Computed values

Within r2SCAN, KRuH3 in P63/mmc is found to have a volume of 13.8 Å³/atom.
Within HSE06, ZnO (zinc oxide) in F4̄3m, cubic is found to have a volume of 11.9 Å³/atom. When ZnO (P63mc) is measured, the volume is 11.90 Å³/atom (293 K, diffraction).
Within r2SCAN, Ca2TiNbO6 in P21/c is found to have a volume of 11.7 Å³/atom.
FeTiO3 in Cc was studied in r²SCAN+U, where its volume equals 10.5 Å³/atom. As measured, FeTiO3 (R-3) has a volume of 10.53 Å³/atom (diffraction).
S₂Se₁₂Si₇ in C2, monoclinic was studied in HSE06, where its volume equals 45.3 Å³/atom.
Ba₄K₂O₂₄Sb₂Sn₇ in C2/m, monoclinic was studied in r2SCAN, where its volume equals 16.1 Å³/atom.
Within r²SCAN+rVV10, Y2Bi12O14(TeO3)4Te2S in Fmm2 is found to have a volume of 17.1 Å³/atom.
SeSn₂Te in R3m, rhombohedral was studied in r²SCAN+rVV10, where its volume equals 29.4 Å³/atom.
Within r²SCAN+U, tetragonal yttrium oxyfluoride in P4/nmm, tetragonal is found to have a volume of 13.3 Å³/atom. In experiments on YOF (R-3m), the volume is 13.10 Å³/atom (diffraction).
Within r2SCAN, KMgPO4 in P21 (no spin) is found to have a volume of 14.5 Å³/atom.
Within r²SCAN+U, LaMo₂O₈Rb₃ in P2₁, monoclinic is found to have a volume of 18.2 Å³/atom.
Within r2SCAN, Cs2RbGaOS2 in P21/c is found to have a volume of 31.0 Å³/atom.
Within HSE06, Zn2GeSiAs4 in I-4 is found to have a volume of 22.2 Å³/atom.
Al₂IrW₄ in I4/mmm, tetragonal was studied in SCAN, where its volume equals 14.8 Å³/atom.
Within HSE06, Cd₂GeP₄Si in I4̄, tetragonal is found to have a volume of 21.9 Å³/atom.
SbAs (antimony arsenide) in P6₃mc, hexagonal was studied in r²SCAN+D4, where its volume equals 28.7 Å³/atom. Measurements on SbAs (R-3m) find a volume of 25.35 Å³/atom (diffraction).
Within r²SCAN+rVV10, LiSi3As3 in Pbam is found to have a volume of 22.6 Å³/atom.
SiO₂ (silica) in Ia3̄, cubic was studied in r2SCAN, where its volume equals 12.6 Å³/atom. In experiments on SiO2 (P3221), the volume is 12.56 Å³/atom (diffraction).
BaGa₂Sb₂ in Pnma, orthorhombic was studied in HSE06+D3, where its volume equals 29.8 Å³/atom.
Within HSE06, Br₆Ge₂Sr in Pa3̄, cubic is found to have a volume of 43.6 Å³/atom.
Within r2SCAN, Cd3ZnSe4 in P-43m is found to have a volume of 27.2 Å³/atom.
CrF₂ (chromium(II) fluoride) in P2₁/c, monoclinic was studied in r²SCAN+U, where its volume equals 13.1 Å³/atom. As measured, it has a volume of 12.96 Å³/atom (diffraction).
Within r2SCAN, TiZr in P6̄m2, hexagonal is found to have a volume of 20.5 Å³/atom.
C₄Nb₅O₂ in P3̄m1, trigonal was studied in r2SCAN, where its volume equals 11.6 Å³/atom.